First-principles data

We ran DFT-PBEsol on intermetallic Co3CuAl4 in #123 and found that its cell volume per atom is 12 A^3/atom.
We ran SevenNet-l3i5 (machine-learned potential) on La2FeO4 (lanthanum iron oxide) in #139 and found that its cell volume per atom is 14 A^3/atom.
When Al5NPAs3 in #160 is calculated with PET-MAD-S 1.6 (machine-learned potential), the cell volume per atom is 20 A^3/atom.
We ran rev-vdW-DF2 on SnC2N2Se2 in #2 and found that its cell volume per atom is 21 A^3/atom.
When Pb4Cd2O4BrCl3 in #1 (-1.5% biaxial strain in the (010) plane) is calculated with r²SCAN+rVV10, the cell volume per atom is 21 A^3/atom.
We ran DFT-r2SCAN on Ga6AlN2P5 in #8 and found that its cell volume per atom is 17 A^3/atom.
We ran DFT-r2SCAN on CaY2O4 (calcium yttrium oxide) in #227 and found that its cell volume per atom is 16 A^3/atom.
We ran SCAN+rVV10 on Sr3Sc2O7 (strontium scandium oxide) in #139 and found that its cell volume per atom is 14 A^3/atom.
When orthorhombic PbO (+1.6% uniaxial strain along [001]) is calculated with rev-vdW-DF2, the cell volume per atom is 20 A^3/atom. Experimentally, unstrained PbO (Pbcm) has a volume of 19.08 Å³/atom (diffraction).
When Ag2ZnF4 (silver zinc fluoride) in #139 is calculated with DFT-r2SCAN, the cell volume per atom is 14 A^3/atom.
When C2H6O6 in #14 is calculated with vdW-DF-cx (remark: doubtful: it relaxed to a cell whose proportions differ from the given one's by over 8%), the cell volume per atom is 8 A^3/atom. In the lab, it shows a volume of 8.74 Å³/atom (100 K, diffraction).
When intermetallic Mn4RhPt in #216 is calculated with DFT-PBEsol (remark: not the ground state), the cell volume per atom is 12 A^3/atom.
We ran DFT-HSE06 on CdMg4S2Se3 in #44 and found that its cell volume per atom is 25 A^3/atom.
We ran MACE-MPA-0 (machine-learned potential) on intermetallic NiPt in #10 (+2% uniaxial strain along [001]) and found that its cell volume per atom is 14 A^3/atom.
When Ti2SiBiTe2 in #115 is calculated with r²SCAN+rVV10, the cell volume per atom is 21 A^3/atom.
When CsRbO2 (cesium rubidium oxide) in #20 (C2 order with 75% unlike pairs) is calculated with DFT-HSE06, the cell volume per atom is 25 A^3/atom.
When Ge4SeTe3 in #8 (-1.2% biaxial strain in the (001) plane) is calculated with DFT-PBEsol, the cell volume per atom is 25 A^3/atom.
We ran rVV10 on C10H6O6 in #15 (at 4.5 GPa) and found that its cell volume per atom is 8 A^3/atom. As measured, C10H6O6 (C2/c) at ambient pressure has a volume of 10.47 Å³/atom (296 K, diffraction).
We ran DFT-PBEsol on IrAlO4 in I41md (at 7.5 GPa) and found that its cell volume per atom is 9 A^3/atom.
When NiFe2Se4 (nickel iron selenide) in #12 (-1.5% biaxial strain in the (001) plane) is calculated with DFT-PBEsol, the cell volume per atom is 15 A^3/atom.
When intermetallic ZrTaAl in #194 is calculated with DFT-r2SCAN, the cell volume per atom is 19 A^3/atom.
We ran HSE06+D3 on CdClI in #11 (+3.6% uniaxial strain along [001]) and found that its cell volume per atom is 33 A^3/atom.
We ran PET-OMat-S (machine-learned potential) on intermetallic BaCuZn2 in #63 (+1% biaxial strain in the (100) plane) and found that its cell volume per atom is 24 A^3/atom.
When intermetallic Ru3NiAl4 in #65 (+0.8% uniaxial strain along [001]) is calculated with DFT-r2SCAN, the cell volume per atom is 13 A^3/atom.
When C5H12N2S in P21/c is calculated with DFT (LDA), the cell volume per atom is 8 A^3/atom. Measurements on C5H12N2S (P21/c) find a volume of 9.82 Å³/atom (293 K, diffraction).
We ran DFT-r2SCAN on Th2NiSnN2As2 in #115 and found that its cell volume per atom is 19 A^3/atom.
When Bi2Se3 (bismuth selenide) in #164 is calculated with rev-vdW-DF2, the cell volume per atom is 30 A^3/atom. Measurements on Bi2Se3 (R-3m) find a volume of 28.38 Å³/atom (diffraction).
We ran MS-B86bl on Fe in #225 (spins parallel) (remark: doubtful) and found that its cell volume per atom is 10 A^3/atom. As measured, Fe (Im-3m) has a volume of 11.73 Å³/atom (diffraction).
When IrTl2BiO8 (iridium thallium bismuth oxide) in #65 is calculated with SCAN+rVV10, the cell volume per atom is 13 A^3/atom.
When intermetallic FeIr2Zn in #123 is calculated with DFT-PBEsol (remark: not the ground state), the cell volume per atom is 13 A^3/atom.
We ran rev-vdW-DF2 on NbPtS2Se2 in #6 (at 1 GPa) and found that its cell volume per atom is 20 A^3/atom.
When La5Bi4Sb (lanthanum bismuth antimonide) in #71 is calculated with PET-OMat-S (machine-learned potential), the cell volume per atom is 37 A^3/atom.